C15 ZrV2: calculated and measured properties

### Bulk modulus
| source | value | notes |
|---|---|---|
| PBE | 139.5 GPa | calculated |
| PBEsol | 151.2 GPa | calculated |
| SevenNet-0 (machine-learned potential) | 138.1 GPa | calculated |
| PET-MAD-S 1.6 (machine-learned potential) | 106.8 GPa | calculated |
| vdW-DF2 | 129.2 GPa | calculated |
| measured | 135.1 GPa | resonant ultrasound spectroscopy |

### Density
| source | value | notes |
|---|---|---|
| PBEsol | 6.717 g/cm³ | calculated |
| r2SCAN | 6.28 g/cm³ | calculated |
| PBE | 6.443 g/cm³ | calculated |
| measured | 6.4 g/cm³ | - |

### Young's modulus
| source | value | notes |
|---|---|---|
| vdW-DF2 | 24.47 GPa | calculated |
| PBEsol | 39.37 GPa | calculated |
| PBE | 24 GPa | calculated |
| SevenNet-0 (machine-learned potential) | 6.89 GPa | calculated |
| PET-MAD-S 1.6 (machine-learned potential) | 81.99 GPa | calculated |
| measured | 54.5 GPa | resonant ultrasound spectroscopy |

### Lattice constant a
| source | value | notes |
|---|---|---|
| revTPSS | 7.291 Å | calculated |
| BEEF-vdW | 7.365 Å | calculated |
| revPBE+D3 | 7.191 Å | calculated |
| PBEsol | 7.257 Å | calculated |
| PBE+D3 | 7.243 Å | calculated |
| optB86b-vdW | 7.295 Å | calculated |
| r2SCAN+D3 | 7.356 Å | calculated |
| r2SCAN | 7.336 Å | calculated |
| LDA | 7.179 Å | calculated |
| PBE0 | 7.535 Å | calculated |
| r2SCAN+rVV10 | 7.391 Å | calculated |
| vdW-DF2 | 7.475 Å | calculated |
| PBE | 7.353 Å | calculated |
| vdW-DF3-opt2 | 7.29 Å | calculated |
| measured | 7.44 Å | C15, X-ray diffraction |